Simulation summary

hexagonal Hf4InN3 (space group P6_3/mmc, No. 194), point defect P_N (site 2 of 2), 1 out of 18; r2SCAN+D3(BJ)-ATM; density of states within about 0.4 eV of the Fermi level: 0.234 states/eV per atom
tetragonal SrTiO3 (space group I4/mcm), Gd substituting for Sr, 1 in 8; MACE-MPA-0 (machine-learned potential); substitution energy: -0.85 eV
(100) orthorhombic MgCd2S3 surface (space group Cmc2_1, No. 36), slab thickness = 18.4 Å; WC; ionization potential: 6.14 eV
cubic Ti4Co7Ge6 (space group Im-3m, No. 229), vanadium incorporated on the germanium sublattice, 1 out of 12; PBEsol; density of states within about 0.4 eV of the Fermi level: 0.748 states/eV per atom
orthorhombic PdNiTe (space group Pnma, No. 62); PBEsol; theoretical band gap: 0.00 eV
scheelite-type ScVO4, point defect Pt_V, 1 out of 4; HSE06; theoretical widest gap near the Fermi level: 1.400 eV; theoretical gap between filled and empty levels: 1.183 eV; net spin moment of the cell: 1 μB; largest spin moment on one atom: 0.391 μB [lab value: undoped ScVO4 (I41/amd): optical gap 3.49 eV (77 K, lowest band of the luminescence excitation spectrum)]
(010) orthorhombic TiWB2 surface (space group Pmc2_1, No. 26), slab thickness = 13.4 Å; PBEsol; density of states within about 0.2 eV of the Fermi level: 0.388 states/eV per atom
cubic Nb6PtAl (space group Pm-3, No. 200), point defect Ga_Al, 1 out of 4; HSE06; density of states within about 0.4 eV of the Fermi level: 0.974 states/eV per atom
(11-20) trigonal PdPt2NiGe2 surface (space group P3m1, No. 156), slab thickness = 4.0 Å; HISS (remark: doubtful: it includes the strain energy of another functional's geometry); surface energy: 1.60 J/m²
orthorhombic Pd8Ga2Ge (space group Immm, No. 71), point defect O_i×, 33-atom supercell; vdW-DF3-opt2; density of states within about 0.4 eV of the Fermi level: 0.419 states/eV per atom
SrCaSn (space group F-43m), (110) surface, 13.6 Å film; PBEsol; electron affinity: 2.97 eV
orthorhombic Ta5Re6Si (space group Cmmm, No. 65); r2SCAN; theoretical band gap: 0.00 eV